Simulation summary

Calculations on Cu3Hf8Ni [P4/mmm] with r²SCAN yield an average volume per atom of 18 Å³ per atom.
Calculations on Pb4S7Sn3 [Imm2] (-1.5% [100] uniaxial strain) with r²SCAN yield an average volume per atom of 26 Å³ per atom.
Calculations on W2Ru [I4/mmm] with PBEsol yield an average volume per atom of 15 Å³ per atom.
Calculations on RuPt4NiAl4 [Amm2] with HSE06 yield an average volume per atom of 15 Å³ per atom.
With PBEsol, we obtain for HgPb2Se3SnTe [Pm] an average volume per atom of 28 Å³ per atom.
With revTPSS, we obtain for S5Sn6 [C2/m] (+1.6% [001] uniaxial strain) an average volume per atom of 24 Å³ per atom.
With Stillinger-Weber (force field), we obtain for Cd4S3Se [Pmn21] an average volume per atom of 26 Å³ per atom.
Calculations on NaSbZn [P4/nmm] (+1.5% isotropic strain within the (001) plane) with PBEsol yield an average volume per atom of 24 Å³ per atom. As measured, unstrained NaSbZn (P4/nmm) has a volume of 24.61 Å³/atom (diffraction).
Calculations on C6H8F4Hg2N2 [P-1] with HSE06+D3(BJ) yield an average volume per atom of 10 Å³ per atom.
Calculations on AgAlBa2 [R3m] with MACE-MPA-0 (machine-learned potential) yield an average volume per atom of 44 Å³ per atom.
With r²SCAN, we obtain for KRb3Na2Ir2Br12 [Cm] an average volume per atom of 33 Å³ per atom.
With PBEsol, we obtain for AgBa4NiO8 [Cmmm] (-1% [100] uniaxial strain) an average volume per atom of 15 Å³ per atom.
With optB86b-vdW, we obtain for delta′-NNb (under 1.5 GPa) an average volume per atom of 11 Å³ per atom. As measured, NNb (P63/mmc) at ambient pressure has a volume of 10.55 Å³/atom (diffraction).
With AM05, we obtain for SrS [Pm-3m] (at 4.5 GPa) an average volume per atom of 22 Å³ per atom. Experiment gives SrS (Fm-3m) at ambient pressure a volume of 27.27 Å³/atom (diffraction).
With EAM (force field), we obtain for Al2Cu4NiTi [Pmmm] (+2% isotropic strain within the (010) plane) an average volume per atom of 14 Å³ per atom.
Calculations on B2 AlIr [Pm-3m] (-0.75% [001] uniaxial strain) with r²SCAN yield an average volume per atom of 13 Å³ per atom.
Calculations on CI4 [C2/c] (under 8 GPa) with HSE06+D3 yield an average volume per atom of 27 Å³ per atom.
With PBEsol, we obtain for AlInS3 [P63/mmc] (+1% isotropic strain within the (10-10) plane) an average volume per atom of 21 Å³ per atom.
With r²SCAN, we obtain for BeCdHg3Te5 [R3m] an average volume per atom of 33 Å³ per atom.
With PET-OMAD-S (machine-learned potential), we obtain for Pt2Sn4Zn [R-3m] an average volume per atom of 21 Å³ per atom.
With PBEsol, we obtain for Cd2HgTe5Zn2 [R3m] an average volume per atom of 32 Å³ per atom.
Calculations on COTe [R3m] with LDA yield an average volume per atom of 23 Å³ per atom.
With PET-OMAD-S (machine-learned potential), we obtain for Ag4O5S [I4/m] an average volume per atom of 12 Å³ per atom.
With r²SCAN, we obtain for AuIn2SnBi [P3m1] (-1.5% biaxial strain in the (0001) plane) an average volume per atom of 27 Å³ per atom.